Calculated properties

| formula | symmetry | system | measured | functional | remark | result |
|---|---|---|---|---|---|---|
| epsilon-iron | - | +1.5% uniaxial strain along [11-20] | unstrained Fe (phase not stated): band gap 0 eV (a metal, no gap) | PW91 | doubtful | computed energy band gap 0.00 eV |
| LiCoHfO4 | Imma | - | - | PBE+U | - | magnetic moment 0.00 μ_B/atom |
| lead(II) selenide | - | two-dimensional crystal | - | GGA-PBE | without LO-TO splitting | highest phonon wavenumber at q = 0 (without LO–TO splitting) 166 cm-1 |
| WTi3Si4 | Pmm2 | - | - | PET-MAD-S 1.6 (machine-learned potential) | - | bulk modulus 148 GPa |
| HfWV2O8 | #47 | - | - | GGA-PBEsol | - | E_f -2.52 eV atom⁻¹ |
| rhodium metal | #225 | - | - | LDA (VWN) | - | electronic DOS in a window of about ±0.2 eV centered on the Fermi energy 1.350 states/eV per atom; average band velocity magnitude at EF 5.924 10⁵ m/s |
| low quartz (silicon dioxide) | - | -0.5% biaxial strain in the (0001) plane | unstrained SiO2 (P3221): volume 12.55 Å³/atom (diffraction) | GGA-PBEsol | - | V/N 12.7 Å³ per atom |
| V4GaTe8 | #216 | - | - | GGA-PBEsol | - | magnetic moment 0.38 μ_B/atom |
| Janus SnSSe | #156 | - | - | MACE-MPA-0+D3(BJ) (machine-learned potential) | - | Hill shear modulus 19.48 GPa; Young's modulus E in the Hill approximation 48.67 GPa; elastic modulus C11 109.7 GPa; elastic modulus C12 37.78 GPa; elastic modulus C13 8.33 GPa; elastic modulus C33 30.36 GPa |
| Ba2ZrTiO6 | #25 | at 6 GPa | - | PET-OMAD-S+D3(BJ) (machine-learned potential) | - | V/N 13.0 Å³ per atom |
| NiNbMo2 | #225 | - | - | MACE-MPA-0 (machine-learned potential) | - | lowest zone-centre optic mode frequency (negative when imaginary) 104.4 cm-1 |
| wurtzite indium(III) arsenide | #186 | - | InAs (F-43m): volume 27.79 Å³/atom (diffraction) | PET-OMat-S (machine-learned potential) | - | V/N 29.7 Å³ per atom |